Simulation summary

r2SCAN+D4 gives β-zinc(II) oxalate an ε_s of 11.1. DFT (r2SCAN) gives cesium lutetium zinc germanide (Cs2Lu3Zn5Ge5) (#156) a √⟨v_F²⟩ of 5.04 10⁵ m/s and a ratio of the second-smallest to the smallest plasma frequency of 2.8. hybrid DFT (HSE06) gives tetragonal cupric chromite (#141) an atomic volume of 10.1 Å^3/atom. Experimentally, it has a volume of 10.13 Å³/atom (295 K, diffraction). DFT (r2SCAN) predicts that ordered K0.6Na0.4F (#139) (remark: without LO-TO splitting) has a maximum zone-center phonon frequency (no LO-TO splitting) of 370 cm-1. DFT (r2SCAN) gives KNa2B3O6 (#15) an electronic part of the relative permittivity (ε_el) of 2.36, a lowest optic-mode frequency ω_opt,min of 72 cm-1, a wavenumber of the highest vibrational mode at the Brillouin zone center with TO–LO splitting of 1565 cm-1 and a dielectric factor 1/ε∞ − 1/ε0 in the Fröhlich coupling of 0.295. DFT (r2SCAN) predicts that Na5H(OH)4 (#8) has a G of 17 GPa and an E-modulus of 43.6 GPa. hybrid DFT (HSE06) gives columbite titanium(IV) oxide a theoretical direct gap E_g^dir of 4.27 eV. Measurements on TiO2 (anatase, I41/amd) find a smallest direct gap of 3.5 eV. DFT (r2SCAN) gives ordered Rb0.5Li0.5Cl (#152) (remark: without LO-TO splitting) a maximum zone-center phonon frequency (no LO-TO splitting) of 410 cm-1. PBEsol, from the optical spectrum gives W5SiB2 (I4/mcm) (wavelength: 633, thickness: 10) a plasma frequency of the Drude term of 5.15 eV. DFT (r2SCAN) predicts that titanium niobium tungsten oxide (TiNb3W2O7) (#47) has a maximum local moment m_max of 0.76 μ_B, a magnetic polarization J of 0.00 T, an absolute DOS spin polarization at E_F of 0.0 % and an E(lowest non-FM order) − E(FM) of -52 meV per magnetic atom. hybrid DFT (HSE06) gives KBiS2 (R-3m) an atomic volume of 27.2 Å^3/atom. Measurements on it find a volume of 27.18 Å³/atom (293 K, diffraction). r2SCAN+D4 predicts that hafnium telluride (HfTe) (#129) (wavelength: 633, thickness: 10) has a minimum plasma frequency over polarization directions of 2.09 eV, a reflectance at 633 nm of 40 %, a plasmonic quality factor −ε_1/ε_2 at 633 nm of 0.00, a CIELAB lightness of 71, an a* (+ red, − green) of -2 and a color coordinate b* of 1. hybrid DFT (HSE06) gives Cs2HgCdBr6 (P-3m1) a theoretical electronic band gap of 2.97 eV. Boltzmann equation in PET-MAD (on a structure that the potential relaxed and DFT didn't) predicts that Rb2TiO3 (rubidium metatitanate) (#63) (temperature: 300) has a κ-weighted median phonon MFP (MLIP, BTE, 300 K) of 4.2 nm. hybrid DFT (HSE06) gives HBO2 (metaboric acid) (#5) a theoretical electronic band gap of 8.49 eV. DFT (r2SCAN) predicts that PbHfO3 (lead hafnium oxide) (#160) (remark: without LO-TO splitting) has a maximum zone-center phonon frequency (no LO-TO splitting) of 579 cm-1. DFT (r2SCAN) predicts that rubidium iridium phosphide (RbIr4P3) (#123) has a current spin polarization (I_maj − I_min)/(I_maj + I_min) of 0.0 %. rev-vdW-DF2 predicts that CaPbBr4 (P21212) has an atomic volume of 34.5 Å^3/atom. DFT (r2SCAN) gives the Ir-Be compound IrBe3 (#221) a heat of formation of -0.37 eV per atom. r2SCAN+D4 gives TeCl2F2 (#147) a principal component of the electric field gradient at the chlorine nucleus of 27.78 10²¹ V/m², an asymmetry parameter of the electric field gradient at the chlorine site of 0.05, a NQR frequency ν(³⁵Cl) of 27.45 MHz and a ³⁵Cl nuclear quadrupole coupling constant of 54.88 MHz. r2SCAN+rVV10 gives cesium potassium nickel arsenide (CsKNi3As3) (#38) a total magnetic moment per atom of 0.00 μB per atom. HSE06, on the structure from r2SCAN, of the electrons alone, at long wavelengths gives lutetium aluminum fluoride (LuAlF6) (#148) a refractive index n (HSE06) of 1.390 and a birefringence at the HSE06 level of 0.003. r2SCAN+rVV10 predicts that SnPO3F3 (P2/c) has a mass per unit volume of 3.83 g/cm3 and an E_coh per atom of 4.69 eV per atom. the Bethe-Salpeter equation (on r2SCAN's bands) predicts that Ca(OH)F (#11) has a total oscillator strength of the first bright excitonic transition of 2.17 per nm³, an exciton singlet–triplet splitting of 197.3 meV, a lowest bright exciton oscillator strength for optimally polarised light of 6.5 per nm³, a BSE binding energy of the lowest singlet exciton of 1.214 eV, a first bright exciton energy above S_1 of 0.000 meV and an offset above S_1 of the lowest singlet exciton that is not optically dark of 0.000 meV. DFT (PBEsol) gives strontium platinum aluminum silicide (SrPtAl4Si2) (#123) a heat of formation of -0.58 eV per atom. DFT (PBEsol) gives Ta3AsSe3 (#176) a current spin polarization (I_maj − I_min)/(I_maj + I_min) of 0.0 % and a largest plasma frequency divided by the smallest of 1.72. r2SCAN+rVV10 predicts that CsSnI3 (P4/mbm) has a highest hole effective mass in any crystal direction of 0.10 mₑ, a splitting between the top two valence bands at the VBM of 1.51 eV, a closest approach in energy of the next band to the lowest conduction band in the vicinity of the CBM of 0.20 eV and a closest approach in energy of the top valence band to the next lower band around the VBM of 1.40 eV. hybrid DFT (HSE06) gives NbON (niobium(V) oxynitride) (#29) a theoretical electronic band gap of 2.33 eV. Measurements on NbON (P21/c) find a band gap of 2.1 eV (film). hybrid DFT (HSE06) gives Lu2SbHO2 (#42) a theoretical electronic band gap of 0.00 eV. DD-r2SCANH with spin-orbit coupling gives ordered K0.5Li0.5I (#33) a DD-r²SCANH E_g(min. direct) − E_g(fundamental) of 0.00 eV. a learned potential predicts that the Tc-Ir-Pt-Be compound TcIr3PtBe3 (#99) (pair: Ir Pt) has an energy cost of the most favorable two-atom site exchange from a machine learning interatomic potential, in cells relaxed by that potential and not by DFT of -0.12 eV and a MLIP energy of the most stable alternative ordering relative to the crystal (smallest cells, or any cell if clearly below the crystal, relaxed with the MLIP but not DFT) of -5 meV per atom. DFT (PBEsol) predicts that PdBeSi (F-43m) (wavelength: 532, thickness: 10) has a difference in reflectivity between polarization directions at a wavelength of 532 nm of 0 points.